Simulation summary

With PBE+U, we obtain for Na4BiCo3O8 [R-3m] a volume of 12 Å³ per atom.

With PET-OMat-S (machine-learned potential), we obtain for Sc3Zr3VBi2 [P-62m] a shear modulus (Hill average) of 40.46 GPa, a Young's modulus (Hill average) of 103.0 GPa, an elastic constant C11 of 127.4 GPa, an elastic constant C12 of 55.41 GPa, an elastic constant C13 of 53.91 GPa and an elastic constant C33 of 104.4 GPa.

With DFT (PBEsol), we obtain for AlGaNb2O8 [Cm] (+1% uniaxial deformation along [001]) an energy relative to the unstrained cell of 0.795 meV/atom and a uniaxial stress, positive in tension of 2.208 GPa.

Calculations on ScRhSnAl4 [P4/mmm] (under biaxial strain of +0.5% in the (100) plane) with r2SCAN meta-GGA yield a lattice constant c of 6.858 Å, a density of 4.941 g/cm³, a mean distance to the nearest neighbour of 2.655 Å, a shortest distance from Sc to its first shell of neighbours of 2.992 Å, a longest distance from Sc to its first shell of neighbours of 3.029 Å and a strain normal to the (100) plane of -0.244 %.

Calculations on Sr2N2S [C2/c] (keeping the Ca2N2S lattice) with r2SCAN meta-GGA yield a mean distance to the nearest neighbour of 2.024 Å and a mean distance from the Sr site to its 7 nearest neighbours of 2.705 Å.

With r²SCAN+D3(BJ)-ATM, we obtain for NbSn3SSe7 [P3m1] a density of states within about 0.4 eV of the Fermi level of 0.210 states/eV per atom.

Calculations on NaAlSiO4 [C2] with r²SCANh yield a calculated band gap of 5.7 eV.

With SevenNet-l3i5 (machine-learned potential), we obtain for Ba2ScS4 [I4/mmm] a bulk modulus of 48 GPa.

Calculations on V6MnCo [Cmmm] (pressurized to 7.5 GPa) with r²SCAN+rVV10 yield a calculated band gap of 0.0 eV.

With DFT (PBEsol), we obtain for TaCo2 [Cmmm] a volume of 12 Å³ per atom. As measured, TaCo2 (Fd-3m) has a volume of 12.59 Å³/atom (diffraction).

Calculations on InGa4Al2Sb7 [R3m] (-4.5% biaxial (0001) strain at constant perpendicular cell length) with r2SCAN meta-GGA yield a mean distance to the nearest neighbour of 2.597 Å, a shortest distance from In to its first shell of neighbours of 2.693 Å and a longest distance from In to its first shell of neighbours of 2.762 Å.

With WC, we obtain for L10 AuCu [P4/mmm] (-0.8% uniaxial deformation along [110]) (remark: doubtful) a mean Fermi velocity of 9.298 10⁵ m/s.